Simulation summary

r2SCAN meta-GGA gives monoclinic Cs₄ZnHgCl₈ (Pm) a mean electron mass of 0.92 electron masses.
DFT (PBEsol) predicts that Pd2NiSi6 (Immm) has an energy of formation of -0.33 eV per atom.
PBE+D3(BJ) predicts that SnSSe (P63mc) (+1.6% biaxial strain in the (0001) plane) has a lowest optical phonon at the zone centre (negative if imaginary) of 28.39 cm⁻¹.
SevenNet-l3i5 (machine-learned potential) gives tetragonal CoFePd₃Ni₃ (P4̄m2) a lowest optical phonon at the zone centre (negative if imaginary) of 77.45 cm⁻¹.
DFT (PBE) predicts that trirutile magnesium antimonate (remark: doubtful: it includes the strain energy of another functional's geometry) has an energy of formation of -1.73 eV per atom. When it is measured, the formation enthalpy is -1743 kJ/mol, or -2.007 eV/atom (bystromite (tetragonal), powder, 298.15 K, high-temperature oxide melt solution calorimetry).
DFT (PBEsol) gives monoclinic SbGa₃PAs₃ (Pm) a theoretical band gap of 0.00 eV.
DFT (PBEsol) predicts that tetragonal Ca₂ZnO₂Cl₂ (I4/mmm) (external pressure of 10 GPa) has a lowest optical phonon at the zone centre (negative if imaginary) of 122.2 cm⁻¹.
rev-vdW-DF2 gives MoReSn2S8 (Pmm2) a lattice constant a of 3.320 Å, a lattice constant b of 11.95 Å, a lattice constant c of 6.268 Å, a density of 5.182 g/cm³, a mean distance to the nearest neighbour of 2.445 Å and a shortest distance from Re to its first shell of neighbours of 2.388 Å.
DFT-LDA predicts that rhombohedral In₅Sn (R32) (remark: doubtful: the k-mesh, or the interpolation on it, may be too coarse) has a density of states within about 0.2 eV of the Fermi level of 0.489 states/eV per atom.
r2SCAN meta-GGA gives monoclinic Ta₂Nb₂AsBi₃ (C2) a density of states within about 0.2 eV of the Fermi level of 0.257 states/eV per atom.
DFT (PBEsol) predicts that rhombohedral AuNbP₂ (R3̄m) (at the lattice parameters of AgNbP₂) has a theoretical band gap of 0.00 eV.
r²SCAN+D3(BJ) gives trigonal ZrMoN₂ (P3̄m1) ((112̄0) plane strained biaxially by +3%, remaining dimensions unchanged) a theoretical band gap of 0.00 eV.
DFT (PBEsol) gives In3AlO6 (R3) (+1.5% biaxial strain in the (11-20) plane, other dimensions held) (remark: doubtful) a hole mass (harmonic mean over directions) of 2.446 m_e.
DFT (PBE) predicts that MoB2 (P63/mmc) has a volume of 9.2 Å³ per atom. When MoB2 (P6/mmm) is measured, the volume is 8.27 Å³/atom (diffraction).
PBE+U predicts that orthorhombic Tl₅MnF₉ (Pmc2₁) has a volume of 20.2 Å³ per atom.
DFT-LDA predicts that CuPt-ordered In2PAs (R3m) (remark: doubtful: so small a gap may close between the k-points) has a theoretical band gap of 0.08 eV.
PBE+U gives MnO (I-4m2) (+1.5% biaxial strain in the (001) plane) a net moment of 0.00 μB per atom.
MACE-MPA-0 (machine-learned potential) predicts that Cu3VO4 (I-42m) (+3% uniaxial strain along [100]) has a volume of 12.3 Å³ per atom.
DFT (PBE) gives Cr2OSe (R-3m) (on the lattice of Mn2OSe) a net moment of 1.84 μB per atom.
GFN1-xTB (tight binding) predicts that cubic germanium (Ia3̄) (remark: without LO-TO splitting) has a top optical phonon of 228 cm⁻¹. As measured, Ge (diamond, Fd-3m) has a highest zone-centre phonon of 300.7 cm⁻¹ (single crystal, 298 K, Raman scattering).
HSE06@PBE gives trigonal Ga₂TeSe (P3m1) (external pressure of 4 GPa) a theoretical smallest direct gap of 0.913 eV. In the lab, GaTe0.5Se0.5 (alloy, monoclinic, C2/m) shows a band gap of 1.8 eV (nanostructure, photoluminescence).
DFT (PBE) predicts that rhombohedral NaKCl₂ (R3̄m) (at the lattice parameters of NaAgCl₂) has a lowest optical phonon at the zone centre (negative if imaginary) of 160.0 cm⁻¹, a mean electronic relative permittivity of 2.595, a long-wavelength refractive index (mean over directions) of 1.611 and a birefringence (extraordinary less ordinary index) of 0.006.
r2SCAN meta-GGA predicts that CoCuInAl (P4mm) has a net moment of 0.18 μB per atom.
DFT (PBEsol) predicts that cubic Ba₂CaOsO₆ (Fm3̄m) (remark: not the ground state) has a volume of 14.4 Å³ per atom. Experiment gives it a volume of 14.60 Å³/atom (diffraction).